Simulation summary

Formula & Symmetry & System & Theory & Remark & Result & experiment \\
\hline
Pu2C3-type diyttrium tricarbide & - & -3% [110] uniaxial strain, lateral dimensions fixed & mBEEF & - & D(E) averaged from about 0.4 eV below to about 0.4 eV above E$_F$ 0.283 states/eV per atom; E$_{strain}$ 5.244 meV atom⁻¹; uniaxial normal stress (compression negative) -6.253 GPa & - \\
Cr3Si-type trimolybdenum silicide & - & - & PBEsol & - & V/N 14.4 Å3/atom & volume 14.64 Å³/atom (diffraction) \\
Lu2Al3P3S3 & Pmm2 & - & r2SCAN & - & computed energy band gap 1.98 eV & - \\
AgRu & #166 & - & AM05 & - & V/N 14.8 Å3/atom & - \\
IrN2 & P21/c & -0.75% biaxial strain in the (100) plane & PBEsol & - & computed energy band gap 0.39 eV & - \\
ordered Ir$_2$Si$_{0.5}$Ge$_{0.5}$ & #31 & - & PBEsol & - & ΔH$_f$ -0.30 eV atom⁻¹ & - \\
Zr4C2SO & R-3m & - & SevenNet-l3i5 (machine-learned potential) & - & bulk elastic modulus 196 GPa & - \\
HgPb$_4$SeTe$_4$ & #139 & - & PBEsol & - & computed energy band gap 0.00 eV & - \\
O1-nickel(IV) oxide & - & +3% [0001] uniaxial strain, lateral dimensions fixed & DD-r²SCANH & - & computed energy band gap 2.50 eV & - \\
Ag$_2$BaSe$_2$SiTe$_2$ & #42 & - & LDA & doubtful: it includes the strain energy of another functional's geometry & ΔH$_f$ -0.57 eV atom⁻¹ & - \\
Ge$_4$Hf$_2$Ni$_4$Ti & #71 & +1.6% [010] uniaxial strain, lateral dimensions fixed & HSE06 & - & D(E) averaged from about 0.4 eV below to about 0.4 eV above E$_F$ 0.270 states/eV per atom; E$_{strain}$ 2.925 meV atom⁻¹; uniaxial normal stress (compression negative) 4.063 GPa & - \\
Co$_3$FePd & #1 & ordered Cm structure & PBEsol & - & D(E) averaged from about 0.4 eV below to about 0.4 eV above E$_F$ 1.097 states/eV per atom; spin polarization ratio near the Fermi energy -55.22 %; largest atomic spin magnetic moment 2.618 μ_B & - \\
Co3N & P6322 & +1.6% biaxial strain in the (10-10) plane, other dimensions held & HSE06 & - & magnetic moment per atom 1.00 μ_B/atom & - \\
CdMg$_2$SnTe$_4$ & #82 & - & PBEsol & - & ΔH$_f$ -0.46 eV atom⁻¹ & - \\
AlPS$_2$Se$_2$ & #1 & - & r2SCAN & - & directional harmonic mean hole mass ⟨1/m$_h$*⟩⁻¹ 0.955 mₑ; Voigt–Reuss–Hill shear modulus 16.28 GPa; VRH-averaged elastic modulus E 39.91 GPa; Voigt-Reuss-Hill Poisson ratio ν$_{VRH}$ 0.226; polycrystalline longitudinal sound velocity 3.839 km s⁻¹ & - \\
Cd$_3$Hg$_2$Te$_6$Zn & #156 & - & r2SCAN & - & c$_{33}$ 76.61 GPa; c$_{44}$ 12.43 GPa; Voigt-Reuss-Hill Poisson ratio ν$_{VRH}$ 0.340; polycrystalline longitudinal sound velocity 3.094 km s⁻¹; transverse wave speed c$_T$ in a polycrystalline solid 1.522 km s⁻¹; Debye characteristic temperature from elastic data 156.9 K & - \\